Within DFT-r2SCAN, Co₄NiPtGa₆ (I4/mmm) (at 15 GPa) (remark: without LO-TO splitting) is found to have a highest zone-center phonon of 329 cm-1.
Y₂ZnIn (P4/mmm) (+1.2% uniaxial strain along [001]) was studied in DFT-r2SCAN, where its lattice constant a equals 3.618 Å, its lattice constant c equals 7.506 Å, its density equals 6.049 g/cm³, its mean distance to the nearest neighbour equals 3.135 Å, its shortest distance from Y to its first shell of neighbours equals 3.095 Å and its longest distance from Y to its first shell of neighbours equals 4.023 Å.
PdAg₃N (Pm3̄m) was studied in DFT-r2SCAN, where its density equals 9.614 g/cm³, its mean distance to the nearest neighbour equals 2.300 Å, its lattice constant a equals 4.249 Å and its mean distance from the Ag site to its 2 nearest neighbours equals 2.124 Å.
Within DFT-r2SCAN, Ca₂AlGaTa₂O₁₀ (C2) (remark: doubtful: the cell and its end members may not have kept one structure) is found to have an energy of mixing from CaAlTaO5 and CaGaTaO5 in the C2/c structure of 0.528 meV/atom.
AlGa₂NAs₂ (Imm2) (+0.75% uniaxial strain along [100]) was studied in DFT-r2SCAN (remark: doubtful: the gap is so narrow that the bands may be crossed or inverted), where its theoretical band gap equals 0.1 eV.
NiAg₂Zn₃ (P4/mmm) was studied in DFT-HSE06, where its density of states within about 0.2 eV of the Fermi level equals 0.305 states/eV per atom.
CaVB4 (P6/mmm) was studied in DFT-HSE06, where its bulk modulus equals 194 GPa.
Within vdW-DF-cx, Hf2SnNbSe8 (P3m1) is found to have a density of states within about 0.4 eV of the Fermi level of 0.247 states/eV per atom.
Mg2Cd2HgTe5 (Imm2) was studied in r2SCAN+SOC, where its theoretical band gap equals 1.2 eV.
TiNi₂ (Cmcm) (+1% uniaxial strain along [010]) was studied in DFT-PBEsol, where its volume equals 12 Å³/atom.
As measured, NaBeSb (P63/mmc) has a volume of 23.10 Å³/atom (diffraction). NaBeSb (P6₃/mmc) was studied in DFT-HSE06, where its volume equals 23 Å³/atom.
In experiments on LiSi (I41/a), the volume is 15.70 Å³/atom (293 K, diffraction). Within r2SCAN+D4, LiSi (P3m1) is found to have a volume of 17 Å³/atom.
Within HISS, Ga₄AlAs₃Sb₂ (R3m) is found to have a volume of 25 Å³/atom.
Zn₂SSe (R3m) (+2% biaxial strain in the (0001) plane) was studied in r2SCAN-L, where its energy relative to the unstrained cell equals 6.688 meV/atom and its mean in-plane stress, positive in tension equals 2.550 GPa.
Within DFT-PBEsol, CaAlAsO (P6₃mc) is found to have a hole mass (harmonic mean over directions) of 0.324 m_e, a shear modulus (Hill average) of 42.95 GPa, a Young's modulus (Hill average) of 107.4 GPa, an elastic constant C11 of 141.0 GPa and an elastic constant C12 of 49.02 GPa.
Sr₂Ga₃Al₅ (P4̄m2) was studied in DFT-PBEsol, where its lowest optical phonon at the zone centre (negative if imaginary) equals 46.19 cm⁻¹, its resistivity from phonons at 300 K (in the basal plane) equals 16.73 μΩ cm, its resistivity from phonons at 300 K (along c) equals 72.94 μΩ cm, its electron-phonon coupling constant λ equals 0.337 and its electrons' mean free path at 300 K equals 10.13 nm.